- Ca6Sc4Mg19 (space group No. 216): r²SCAN (remark: the magnetic order is undecided) largest site-resolved magnetic moment 0.17 Bohr magnetons, magnetic polarization J 0.02 T, Fermi-level spin polarization magnitude 0.00 %
- Ag16In7Ga8MoTe16Se16 (space group No. 3): r2SCAN+rVV10 (remark: the magnetic order is undecided) largest site-resolved magnetic moment 0.67 Bohr magnetons, magnetic polarization J 0.01 T, FM stabilisation energy against the most favourable competing order 0.0 meV per magnetic atom
- Mn2CoAs3 (space group R-3m): r²SCAN largest site-resolved magnetic moment 3.88 Bohr magnetons, magnetic polarization J 0.98 T, Fermi-level spin polarization magnitude 70 %, FM stabilisation energy against the most favourable competing order 31 meV per magnetic atom
- CeCoO4 (space group No. 88): r2SCAN+U largest site-resolved magnetic moment 3.01 Bohr magnetons, magnetic polarization J 0.00 T, FM stabilisation energy against the most favourable competing order -17 meV per magnetic atom
- CuGe10MoTe8Se4 (space group No. 156): r2SCAN+rVV10 (remark: the magnetic order is undecided) largest site-resolved magnetic moment 2.18 Bohr magnetons, magnetic polarization J 0.00 T, FM stabilisation energy against the most favourable competing order -1 meV per magnetic atom
- YbCu7Mn4AlGe3Se16 (space group P1): HSE (remark: the magnetic order is undecided) largest site-resolved magnetic moment 4.42 Bohr magnetons, magnetic polarization J 0.00 T, FM stabilisation energy against the most favourable competing order -4 meV per magnetic atom
- RaMnO3 (space group No. 194): r2SCAN+U largest site-resolved magnetic moment 2.55 Bohr magnetons, magnetic polarization J 0.00 T, FM stabilisation energy against the most favourable competing order -103 meV per magnetic atom
- TaVHgC (space group No. 164): r²SCAN largest site-resolved magnetic moment 0.65 Bohr magnetons, magnetic polarization J 0.00 T, Fermi-level spin polarization magnitude 0.00 %, FM stabilisation energy against the most favourable competing order -6 meV per magnetic atom
- Cs3Mn2Se4 (space group No. 63): r2SCAN+rVV10 largest site-resolved magnetic moment 4.13 Bohr magnetons, magnetic polarization J 0.00 T, FM stabilisation energy against the most favourable competing order -176 meV per magnetic atom
- LiCo3B2 (space group P6/mmm): r²SCAN largest site-resolved magnetic moment 1.01 Bohr magnetons, magnetic polarization J 0.00 T, Fermi-level spin polarization magnitude 0.00 %, FM stabilisation energy against the most favourable competing order -49 meV per magnetic atom
- ZnNiGeO4 (space group P4122): r2SCAN+U largest site-resolved magnetic moment 1.68 Bohr magnetons, magnetic polarization J 0.00 T, FM stabilisation energy against the most favourable competing order -3 meV per magnetic atom
- In3Se4S (space group No. 1): r2SCAN+rVV10 largest site-resolved magnetic moment 0.28 Bohr magnetons, magnetic polarization J 0.00 T, FM stabilisation energy against the most favourable competing order -15.5 meV per magnetic atom
- Na2CaNi (space group No. 63): r²SCAN (remark: the magnetic order is undecided) largest site-resolved magnetic moment 0.24 Bohr magnetons, magnetic polarization J 0.00 T, Fermi-level spin polarization magnitude 0.00 %, FM stabilisation energy against the most favourable competing order 0.0 meV per magnetic atom
- Cr3Mo2O12 (space group No. 60): r²SCAN largest site-resolved magnetic moment 2.31 Bohr magnetons, magnetic polarization J 0.00 T, FM stabilisation energy against the most favourable competing order -18 meV per magnetic atom
- TiAs (space group P63/mmc): r²SCAN (remark: the magnetic order is undecided) largest site-resolved magnetic moment 0.20 Bohr magnetons, magnetic polarization J 0.00 T, Fermi-level spin polarization magnitude 0.00 %, FM stabilisation energy against the most favourable competing order 0.0 meV per magnetic atom
- 2H delafossite copper(I) chromite: r2SCAN+U largest site-resolved magnetic moment 2.44 Bohr magnetons, magnetic polarization J 0.00 T, FM stabilisation energy against the most favourable competing order -7 meV per magnetic atom; vs experiment: CuCrO2 (R-3m): ordered moment 2.8 μB (single crystal, for Cr, 5 K, neutron diffraction)